Simulation summary

At the r²SCAN level, orthorhombic barium monoxide (BaO) in Amm2, orthorhombic shows a formation energy per atom of -2.42 eV per atom. Measurements on BaO (Fm-3m) find a formation enthalpy of -553.5 kJ/mol. According to r²SCAN, orthorhombic NaCaSb in Pnma, orthorhombic has a shear modulus of elasticity of 11 GPa and a Young modulus of 28 GPa. At the r²SCAN level, trigonal GeSi₂O₆ in P3₂12, trigonal shows a calculated density of 3.21 g/cm³, a signed distance to the hull of all other phases (positive above) of 35 meV/atom and a cohesive energy Ec of 5.95 eV per atom. According to GW (G0W0 from r²SCAN), monoclinic calcium metaborate (CaB₂O₄) in P2₁, monoclinic (start: r²SCAN) has a calculated band gap of 9.84 eV. At the HSE06 level, monoclinic MgNi₄CrO₇ in C2/m, monoclinic shows a volume per atom of 9.5 Å³/atom. According to r²SCAN, triclinic V₅O₆ in P1̄, triclinic has a calculated density of 5.24 g/cm³, a signed distance to the hull of all other phases (positive above) of 9 meV/atom and a cohesive energy Ec of 6.13 eV per atom. According to r²SCAN, trigonal Ti₃Nb₂Mn₆Al in P3̄m1, trigonal has a calculated band gap of 0.00 eV. According to r²SCAN+U+rVV10, triclinic CuZn₉O₁₀ in P1, triclinic has a volume per atom of 11.7 Å³/atom. At the r²SCAN level, Cd2Sc2O5 in Imma shows a calculated density of 5.57 g/cm³, a signed distance to the hull of all other phases (positive above) of 39 meV/atom and a cohesive energy Ec of 5.37 eV per atom. At the r²SCAN level, Li2Fe2Os2O9 in P-3c1 shows a volume per atom of 10.1 Å³/atom. According to r²SCAN, orthorhombic Hf₃Fe₂Rh₃Sn₃ in Imm2, orthorhombic has a calculated density of 11.34 g/cm³, a signed distance to the hull of all other phases (positive above) of 35 meV/atom, a cohesive energy Ec of 5.55 eV per atom and a Fermi-level density of states of 0.54 per eV per atom. According to r²SCAN, tetragonal Nb₂V₄InSn in P4/mmm, tetragonal has a bulk modulus K of 139 GPa. At the r²SCAN level, monoclinic Zn₄BeO₅ in P2₁, monoclinic shows a volume per atom of 10.6 Å³/atom. At the r²SCAN+rVV10 level, clinoenstatite (MgSiO3) in P21/c shows a formation energy per atom of -3.12 eV per atom. In experiments on it, the formation enthalpy is -1548.9 kJ/mol (clinoenstatite, 298.15 K, HF solution calorimetry). At the r²SCAN level, AlTa3N6 in P21/c shows a calculated band gap of 2.10 eV. At the r²SCAN level, tetragonal Mn₇Ir₄Ga in I4̄m2, tetragonal shows a magnetization M of 0.34 μB/atom. According to r²SCAN, cubic Ba₂ZnUO₆ in Fm3̄m, cubic has a volume per atom of 14.8 Å³/atom. At the the learned potential PET-MAD, at its own relaxed structure and not DFT's level, triclinic CuNbO₃ in P1̄, triclinic shows a MLIP-relaxed volume of 13.44 Å³/atom, a MLIP formation energy (MLIP-relaxed structures) of -2.137 eV per atom and a machine-learned force field energy above the hull of competing phases at MLFF-optimised geometries of 28 meV/atom. Experimentally, CuNbO3 (C2/m) has a volume of 13.54 Å³/atom (diffraction). According to r²SCAN+rVV10, monoclinic NiTi₂Te₅ in P2₁/m, monoclinic has a calculated density of 6.38 g/cm³, a signed distance to the hull of all other phases (positive above) of 33 meV/atom, a cohesive energy Ec of 4.06 eV per atom and a Fermi-level density of states of 0.60 per eV per atom. At the r²SCAN+rVV10 level, monoclinic Zn₄PF₅ in P2, monoclinic (spin-unpolarized) shows a calculated density of 4.94 g/cm³ and a cohesive energy Ec of 3.47 eV per atom. According to r²SCAN+U, trigonal Mn₆W₂O₉ in P3̄1m, trigonal has a maximum atomic magnetic moment μ_max of 4.18 μ_B, a Js of 0.00 T and an E(lowest non-FM order) − E(FM) of -127 meV per magnetic atom. At the r²SCAN+U+rVV10 level, Fe3Si4O12 in P1 shows a bulk modulus K of 80 GPa. At the r²SCAN+rVV10 level, monoclinic Ag₂Be₂SnS₅ in Pc, monoclinic shows a calculated density of 4.39 g/cm³, a signed distance to the hull of all other phases (positive above) of 49 meV/atom and a cohesive energy Ec of 3.94 eV per atom. According to r²SCAN, CaRuO5 in Cc (remark: the magnetic order is undecided) has a maximum atomic magnetic moment μ_max of 0.07 μ_B, a Js of 0.00 T and an E(lowest non-FM order) − E(FM) of 0.0 meV per magnetic atom.